Computed values

Calculations on TaIr2Cu (space group I4/mmm) with DFT-r2SCAN yield an EFG Vzz (Ir) of 16.2 ×10²¹ V/m² and an Ir quadrupolar asymmetry parameter ηQ of 0.00.
With r2SCAN + SOC, we obtain for tau-manganese aluminum an anisotropy constant K of -0.19 MJ/m³ and a MAE of -0.032 meV per magnetic atom. Measurements on MnAl (L1_0) find a magnetic anisotropy constant of 1.7 MJ/m³ (298 K, uniaxial constant Ku).
With DFT-r2SCAN, we obtain for monoclinic CoNi5Pt2 (space group C2/m, monoclinic) a Co quadrupolar asymmetry parameter ηQ of 0.22.
With r2SCAN + SOC, we obtain for tetragonal Ti2CoAg (space group P4/mmm, tetragonal) an anisotropy constant K of -0.17 MJ/m³ and a MAE of -0.063 meV per magnetic atom.
With r2SCAN+rVV10 with HSE06 band edges, we obtain for the SiC (111)B (F-43m)/monoclinic V2O5 (001) heterojunction a VBM of the film relative to the substrate of 1.52 eV and a CBM of the film relative to the substrate of 0.91 eV.
With HSE06 + SOC, we obtain for valence-band holes in tetragonal Ag3SbSe4 (space group I-42m, tetragonal) a (S²σ/τ)_max at T = 300 K subject to abs(S) ≥ 100 μV/K of 8.1 ×10¹⁰ W/(m K² s).
With PBEsol, Reuss's bound at 300 K, on the crystal relaxed again in that, we obtain for alpha-germanium telluride (space group R3m, rhombohedral) a bulk elastic modulus of 40 GPa. In experiments on it, the bulk modulus is 38.7 GPa (rhombohedral, ceramic, 300 K, derived from ultrasonic sound velocities).
With r2SCAN with HSE06 band edges, we obtain for the F(O) defect in ferroelectric orthorhombic hafnium oxide (4a position (0.13, 0.43, 0.36), optimal growth conditions for forming this defect) a charge-state 0 formation energy (EF at the VB maximum) of 1.14 eV.
With DFT-r2SCAN, we obtain for CrB2 on a H-terminated diamond (001) substrate a specific interface energy γi of 3.13 J m⁻².
With DFT-r2SCAN, we obtain for orthorhombic Mg7InGa5 (space group Imm2, orthorhombic) a number of interstitial electrons per formula unit of 0.13.
With r2SCAN+rVV10, we obtain for triclinic BaAu2SnSeS3 (space group P1, triclinic) an rms atomic displacement of barium per Cartesian direction at 298 K of 0.151 Å, an rms atomic displacement of gold per Cartesian direction at 298 K of 0.137 Å, an rms atomic displacement of tin per Cartesian direction at 298 K of 0.121 Å, an rms atomic displacement of selenium per Cartesian direction at 298 K of 0.133 Å and an rms atomic displacement of sulfur per Cartesian direction at 298 K of 0.134 Å.
With r2SCAN + SOC, we obtain for valence-band holes in hexagonal InGaO3 (space group P63/mmc, hexagonal) a peak relaxation-time-normalized power factor at 300 K of 31 ×10¹⁰ W/(m K² s), a peak relaxation-time-normalized power factor at 600 K of 58 ×10¹⁰ W/(m K² s) and a peak relaxation-time-normalized power factor at 900 K of 67 ×10¹⁰ W/(m K² s).
Calculations on Na3AuS2 (space group R-3c) with DFT-r2SCAN yield a magnitude of the Au quadrupole coupling constant of 810 MHz and a frequency of the uppermost Au NQR line of 405 MHz.
With r2SCAN + SOC, we obtain for tetragonal FeRh3Pt2 (space group P4/mmm, tetragonal) an iron orbital moment m_orb for the [−0.30 0.30 1] spin direction of 0.044 Bohr magnetons, a platinum orbital moment m_orb for the [−0.30 0.30 1] spin direction of 0.041 Bohr magnetons, a Fe orbital moment for magnetization along [110] of 0.046 Bohr magnetons and a Pt orbital moment for magnetization along [110] of 0.037 Bohr magnetons.
Calculations on a random solid solution of Mg0.875Mn0.125Te (space group P63mc, hexagonal) with r2SCAN+rVV10 yield a mean absolute spin magnetic moment within Mn atomic spheres of 4.41 Bohr magnetons.
With r2SCAN with HSE06 band edges, we obtain for Cd on Na's site in Na4CdU3N8 (space group R-3m) (site 3a at 0 0 0, in equilibrium with the phases into which the crystal would decompose) (remark: further charges may be stable) a charge-state +1 formation energy (EF at the VB maximum) of -0.35 eV.
With r2SCAN + SOC, we obtain for orthorhombic KFeF4 (potassium tetrafluoroferrate(III)) (space group Pnma, orthorhombic) an iron orbital moment m_orb for S ∥ a of 0.011 Bohr magnetons and an orbital magnetic moment of iron with spins along the b axis of 0.013 Bohr magnetons.
With r2SCAN+rVV10 with HSE06 band edges, we obtain for monolayer BiOCl contacted by Re (0001) (remark: this method failed a lab check: a barrier's change between two contacts, against spectra) a Schottky barrier Φn of -0.415 eV.
Calculations on the W(Te) defect in monoclinic BaW2TeO9 (space group P21, monoclinic) with DFT-HSE06 (remark: further charges may be stable) yield a charge-state transition level (0/-2) under the CBM of 0.53 eV.
With r2SCAN with HSE06 band edges, we obtain for the N(Bi) defect in half-Heusler ScNiBi (space group F-43m, cubic) (remark: further charges may be stable) an unpaired-electron count n_unp at a net charge of -1 of 1 and an unpaired-electron count n_unp at a net charge of -2 of 0.00.
Calculations on the cubic PbS (100)/wurtz-stannite Cu2HgSiSe4 (010) heterojunction with r2SCAN+rVV10 with HSE06 band edges (remark: this method missed its lab check) yield a CBM of the film relative to the substrate of 0.43 eV.
Calculations on orthorhombic NaAuO2 (sodium aurate) (space group Cmcm, orthorhombic) with DFT-r2SCAN yield an EFG Vzz (Au) of -7.86 ×10²¹ V/m² and an Au quadrupolar asymmetry parameter ηQ of 0.69.
Calculations on interstitial Ta in Ta2O5 (space group Cm) (in the growth that favours it most) with r2SCAN with HSE06 band edges yield a defect formation energy E^f for a mid-gap Fermi level of -1.94 eV.
Calculations on the S(N) defect in monoclinic Sr2VN3 (space group C2/c, monoclinic) (8f site at (0.22, 0.34, 0.37), most favorable growth conditions for the defect) with r2SCAN with HSE06 band edges (remark: further charges may be stable) yield a charge-state +1 formation energy (EF at the VB maximum) of -0.14 eV.